{"formula": "Cs2PdSe2", "sg": "Immm", "xc": "SevenNet-l3i5+D3(BJ) (machine-learned potential)", "cell volume per atom [Å^3/atom]": 32.2}
{"formula": "BaGe2", "sg": "P6/mmm, hexagonal", "xc": "WC", "cell volume per atom [Å^3/atom]": 27.5, "expt.": "BaGe2 (I41/amd): volume = 27.76 Å³/atom (diffraction)"}
{"formula": "AuLaBa2", "sg": "P4mm, tetragonal", "xc": "r2SCAN", "cell volume per atom [Å^3/atom]": 42.8}
{"formula": "K2HfH6", "sg": "P-62m", "xc": "r2SCAN", "cell volume per atom [Å^3/atom]": 12.5}
{"formula": "Ag4ScSr2Ge3", "sg": "P-4m2, tetragonal", "xc": "r2SCAN", "cell volume per atom [Å^3/atom]": 22.3}
{"formula": "W2VCN2", "sg": "P-6m2, hexagonal", "xc": "PBEsol", "cell volume per atom [Å^3/atom]": 9.6}
{"formula": "Zr5VRu4", "sg": "P4/mmm", "xc": "r2SCAN", "remark": "not the ground state; doubtful", "cell volume per atom [Å^3/atom]": 17.5}
{"formula": "GeS", "sg": "P3m1, trigonal", "xc": "r2SCAN+rVV10", "cell volume per atom [Å^3/atom]": 23.6, "expt.": "GeS (Pnma): volume = 20.54 Å³/atom (diffraction)"}
{"formula": "MoW2N3", "sg": "P-6m2, hexagonal", "xc": "PET-MAD-S 1.6 (machine-learned potential)", "cell volume per atom [Å^3/atom]": 10.1}
{"formula": "K3Cl2I", "sg": "P-3m1", "xc": "PBEsol", "cell volume per atom [Å^3/atom]": 34.2}
{"formula": "Bi2InSc3O4", "sg": "Amm2, orthorhombic", "xc": "PBEsol", "cell volume per atom [Å^3/atom]": 17.5}
{"formula": "W4Mo2C3", "sg": "Cm", "xc": "MACE-MPA-0 (machine-learned potential)", "cell volume per atom [Å^3/atom]": 12.7}
{"formula": "Ba2SbSnP", "sg": "P2_1/m, monoclinic", "xc": "PET-OMAD-S (machine-learned potential)", "cell volume per atom [Å^3/atom]": 36.7}
{"formula": "Ni8Rh4WNb3", "sg": "I4/mmm, tetragonal", "xc": "PBEsol", "cell volume per atom [Å^3/atom]": 12.7}
{"formula": "In2MgSe2Te2", "sg": "C2, monoclinic", "xc": "HSE06", "cell volume per atom [Å^3/atom]": 32.7}
{"formula": "V5W4Cr", "sg": "P4/mmm", "xc": "r2SCAN+rVV10", "cell volume per atom [Å^3/atom]": 13.9}
{"formula": "CrW", "sg": "Imma, orthorhombic", "xc": "PBEsol", "cell volume per atom [Å^3/atom]": 13.5}
{"formula": "HgCdPdK2Cl8", "sg": "Cm, monoclinic", "xc": "HSE06", "cell volume per atom [Å^3/atom]": 27.9}
{"formula": "In2Mg6N", "sg": "Fm-3m, cubic", "xc": "PET-MAD-S 1.6 (machine-learned potential)", "cell volume per atom [Å^3/atom]": 19.0}
{"formula": "Cu3Au-type SnPt3", "xc": "PET-OMAD-S (machine-learned potential)", "cell volume per atom [Å^3/atom]": 16.0, "expt.": "volume = 16.00 Å³/atom (diffraction)"}
{"formula": "Sc3NiZn2", "sg": "Cmmm", "xc": "PBEsol", "cell volume per atom [Å^3/atom]": 17.0}
{"formula": "Y2P2TeSe", "sg": "P-1, triclinic", "xc": "r2SCAN", "cell volume per atom [Å^3/atom]": 23.4}
{"formula": "NiSrSO2", "sg": "Cmcm, orthorhombic", "xc": "PBEsol", "cell volume per atom [Å^3/atom]": 14.6}
{"formula": "orthorhombic KCN", "sg": "Pmmn, orthorhombic", "xc": "LDA", "cell volume per atom [Å^3/atom]": 20.1}
{"formula": "NiFeGe4", "sg": "Cmmm, orthorhombic", "xc": "PET-OMat-S (machine-learned potential)", "cell volume per atom [Å^3/atom]": 17.3}
{"formula": "CuAu3Ag2In4Sn2", "sg": "Fmm2", "xc": "LDA", "cell volume per atom [Å^3/atom]": 21.1}
{"formula": "RhOsSrBaO6", "sg": "R3, rhombohedral", "xc": "MACE-MPA-0 (machine-learned potential)", "cell volume per atom [Å^3/atom]": 13.4}
{"formula": "Al8P5Bi3", "sg": "Pm", "xc": "MACE-MPA-0 (machine-learned potential)", "cell volume per atom [Å^3/atom]": 24.4}
{"formula": "K2CdGeSe4", "sg": "I-42m", "xc": "r2SCAN", "cell volume per atom [Å^3/atom]": 27.8}
{"formula": "Co2IrTa2", "sg": "P4/mbm, tetragonal", "xc": "PBEsol", "cell volume per atom [Å^3/atom]": 13.7}
{"formula": "ZrGeO4", "sg": "I4_1/a, tetragonal", "xc": "PBEsol", "cell volume per atom [Å^3/atom]": 10.4, "expt.": "volume = 10.41 Å³/atom (diffraction)"}
{"formula": "Al5Ni2Co2Rh", "sg": "P4/mmm, tetragonal", "xc": "MACE-MPA-0 (machine-learned potential)", "cell volume per atom [Å^3/atom]": 12.2}